LaVMnB<sub>6</sub> (space group Imm2, orthorhombic) was studied in DFT-r2SCAN, where its heat of formation equals -0.60 eV/atom. CsK<sub>2</sub>OI (space group P4/mmm, tetragonal) was studied in r²SCAN+rVV10, where its heat of formation equals -1.41 eV/atom. CuPdTe3 (space group R3m) was studied in optB86b-vdW, where its heat of formation equals -0.17 eV/atom. Ba<sub>2</sub>Pt<sub>9</sub>B<sub>6</sub> (space group P6/mmm, hexagonal) was studied in DFT-r2SCAN, where its heat of formation equals -0.49 eV/atom. RbLiTeO<sub>3</sub> (space group R3m, rhombohedral) was studied in DFT-r2SCAN, where its heat of formation equals -1.61 eV/atom. Within DFT-r2SCAN, ScTi<sub>3</sub>C<sub>4</sub> (space group R-3m, rhombohedral) is found to have a heat of formation of -0.81 eV/atom. Within DFT-r2SCAN, Sr<sub>2</sub>Th<sub>2</sub>Cu<sub>4</sub>Si (space group P-3m1, trigonal) is found to have a heat of formation of -0.23 eV/atom. ThZrSn (space group I4/mmm, tetragonal) was studied in DFT-PBE, where its heat of formation equals -0.46 eV/atom. Within DFT-PBE, KLiO (space group P6<sub>3</sub>/mmc, hexagonal) is found to have a heat of formation of -1.34 eV/atom. cubic perovskite CsCdF3 (space group Pm-3m) was studied in DFT-r2SCAN, where its heat of formation equals -2.73 eV/atom. V<sub>3</sub>OBr<sub>6</sub> (space group C2/m, monoclinic) was studied in r²SCAN+rVV10, where its heat of formation equals -1.47 eV/atom. kesterite silver zinc tin sulfide was studied in r²SCAN+rVV10, where its heat of formation equals -0.48 eV/atom. Within DFT-r2SCAN, ScReSi (space group P-62m, hexagonal) is found to have a heat of formation of -0.64 eV/atom. BiSCl (space group Pnma) was studied in r²SCAN+rVV10, where its heat of formation equals -0.82 eV/atom. In the lab, BiSCl (Pnma) shows a formation enthalpy of -207.5 kJ/mol (powder, 298 K, decomposition pressure measurements). Within DFT-r2SCAN, TiPdAu<sub>2</sub> (space group Pmmn, orthorhombic) is found to have a heat of formation of -0.48 eV/atom. K<sub>4</sub>H<sub>3</sub>(OH) (space group R3m, rhombohedral) was studied in rev-vdW-DF2, where its heat of formation equals -0.65 eV/atom.